Simulation summary

crystal  symmetry  system  theory  remark  highest zone-center phonon frequency [cm⁻¹]  lab value
Al$_4$NP$_2$As  #25  -  DFT (r2SCAN)  without LO-TO splitting  540  -
Cu$_4$As  #87  under uniaxial strain of +1.2% in the [110] direction  DFT (r2SCAN)  without LO-TO splitting  205  -
HfTaV4  F-43m  -  hybrid DFT (HSE06)  without LO-TO splitting  235  -
Al$_2$Ga$_3$N$_2$As$_3$  #160  same cell size and shape as Ga$_3$Al$_2$N$_2$P$_3$  SevenNet-l3i5 (machine-learned potential)  without LO-TO splitting  629  -
Al$_2$SSe$_2$  #44  -  rev-vdW-DF2  without LO-TO splitting  472  -
Zr8Si3Ge  P422  -  hybrid DFT (HSE06)  without LO-TO splitting  334  -
RhTaGe  #216  -  PET-OMat-S (machine-learned potential)  without LO-TO splitting  227  -
SnCd$_3$Se$_2$Te$_2$  #42  -  DFT (r2SCAN)  without LO-TO splitting  141  -
SnSeS$_4$  #10  at 4 GPa  r2SCAN+rVV10  without LO-TO splitting  360  -
Ag4 Br1 I1 O1  I4mm  -  DFT-PBEsol  without LO-TO splitting  442  -
TiAuZnAl  Pmmm  -  hybrid DFT (HSE06)  without LO-TO splitting  334  -
PdSrF$_6$  #225  biaxially strained by +3% in the (001) plane  DFT (r2SCAN)  without LO-TO splitting  604  -
NbSi$_2$C$_3$  #119  -  PET-OMAD-S (machine-learned potential)  without LO-TO splitting  789  -
Ca$_3$N$_2$  #164  -  DFT (r2SCAN)  without LO-TO splitting  418  -
ZnInGe  P4/nmm  -  DFT-PBEsol  without LO-TO splitting  163  -
Ba2Sr2Ca4Si3Ge  I4mm  -  DFT (r2SCAN)  without LO-TO splitting  244  -
ordered ZnSn$_{0.5}$Si$_{0.5}$O$_3$  #146  -  SevenNet-l3i5+D3(BJ) (machine-learned potential)  without LO-TO splitting  737  -
zinc-blende ZnSe  #216  -  DFT-PBEsol  without LO-TO splitting  210  highest zone-centre phonon = 205 cm⁻¹ (zinc blende, powder, 300 K, Raman scattering)
AlNaAsH  #186  -  DFT (r2SCAN)  without LO-TO splitting  1675  -
BaSi2  P4332  -  PET-OMat-S (machine-learned potential)  without LO-TO splitting  329  BaSi2 (orthorhombic, Pnma): highest zone-centre phonon = 486 cm⁻¹ (film, Raman microscopy)
tetragonal VLaO$_4$  #141  at 1.5 GPa  DFT-PBEsol  without LO-TO splitting  879  VLaO4 (P21/c) at ambient pressure: highest zone-centre phonon = 882 cm⁻¹ (single crystal, polarized Raman)
ordered Cd$_{0.25}$Zn$_{0.75}$Se$_{0.5}$Te$_{0.5}$  #160  under uniaxial strain of +1.5% in the [11$\bar{2}$0] direction  Stillinger-Weber (force field)  without LO-TO splitting  308  -
ordered In$_{0.5}$Al$_{0.5}$Te  #12  -  PET-OMAD-S (machine-learned potential)  without LO-TO splitting  346  -
NbBiO$_4$  #15  biaxially strained by -2% in the (001) plane  hybrid DFT (HSE06)  without LO-TO splitting  771  unstrained NbBiO4 (Pnna): highest zone-centre phonon = 894 cm⁻¹ (powder, Raman scattering at room temperature)